GaAlNP (Cc); PET-OMat-S (machine-learned potential); volume 15.3 Å³ per atom
K2LuAlO4 (P2/m); optB88-vdW; volume 13.6 Å³ per atom
RbNaTeCl6 (P312), under uniaxial strain of -1.2% in the [1-100] direction; PET-OMat-S (machine-learned potential); volume 35.0 Å³ per atom
In5AlAs2Sb4 (P3m1); MACE-MPA-0 (machine-learned potential); volume 32.9 Å³ per atom
Zr3W (Pm-3n); HSE06; volume 20.6 Å³ per atom
Cr2InB2 (Cmmm); r2SCAN; volume 10.7 Å³ per atom
SrCaW2O8 (I-4); SCAN+rVV10; volume 13.6 Å³ per atom
Mg5S4Te (I-4m2), +0.75% biaxial strain parallel to (001); LDA; volume 24.2 Å³ per atom
CdHgS2 (R3m); PBEsol; volume 25.0 Å³ per atom
ZrNbSb (I4/mmm), -2% biaxial strain parallel to (100); PET-MAD-S 1.6 (machine-learned potential); volume 21.0 Å³ per atom
PtGe2 (Fm-3m); SevenNet-l3i5 (machine-learned potential); volume 18.4 Å³ per atom [experimental value: PtGe2 (Pnnm): volume = 17.39 Å³/atom (diffraction)]
PbSiGe6 (I-4), +3% biaxial strain parallel to (001); HSE06; volume 25.3 Å³ per atom